DFT results

1. zinc(II) chloride, nanosheet: PET-MAD-S 1.6 (machine-learned potential) lowest optical phonon at the zone centre (negative if imaginary) 121.4 cm⁻¹
2. Al4HfZrC5 (space group R3m, No. 160), +1.2% (0001) biaxial strain: vdW-DF2 density of states within about 0.4 eV of the Fermi level 0.151 states/eV per atom
3. titanium(IV) carbide (space group Fm-3m, No. 225), at the lattice parameters of HfC: GGA-PBEsol elastic constant C44 134.9 GPa, Poisson's ratio (Hill average) 0.127, longitudinal speed of sound in a polycrystal 7.547 km/s, transverse speed of sound in a polycrystal 4.934 km/s, elastic Debye temperature 699.2 K; vs experiment: unstrained TiC (face centered cubic, Fm-3m): Poisson's ratio 0.19
4. Ge2N2O (space group Imm2, No. 44), [010] axis strained uniaxially by +3%: PET-MAD-S 1.6 (machine-learned potential) volume 14.0 Å³ per atom; vs experiment: unstrained Ge2N2O (Cmc21): volume 13.68 Å³/atom (diffraction)
5. cobaltous carbonate (space group R-3c, No. 167), [0001] axis strained uniaxially by +1.5%: CHGNet 0.3.0 (machine-learned potential) volume 9.8 Å³ per atom; vs experiment: unstrained CoCO3 (R-3c): volume 9.37 Å³/atom (diffraction)
6. GdFeGa2 (space group Cmmm, No. 65): PET-OMat-S (machine-learned potential) bulk modulus 73 GPa
7. Au4PdIn2Sn (space group Pmm2, No. 25): GGA-PBE (remark: doubtful: the k-mesh, or the interpolation on it, may be too coarse) density of states within about 0.2 eV of the Fermi level 0.317 states/eV per atom
8. AgCuAl2 (space group Cm, No. 8): EAM (force field) (remark: doubtful: it relaxed to a cell whose proportions differ from the given one's by over 8%) volume 15.7 Å³ per atom
9. Li2TaNbO6 (space group R-3, No. 148): GGA-PBEsol calculated band gap 2.83 eV
10. Hf2N2S (space group P-3m1): HSE06@PBE calculated smallest direct gap 3.074 eV
11. Ba2CuTeSe6 (space group I4/m, No. 87): GGA-PBEsol volume 27.6 Å³ per atom
12. CsLaBi2O7 (space group P4/mmm, No. 123): GGA-PBE (remark: doubtful) density of states within about 0.4 eV of the Fermi level 0.140 states/eV per atom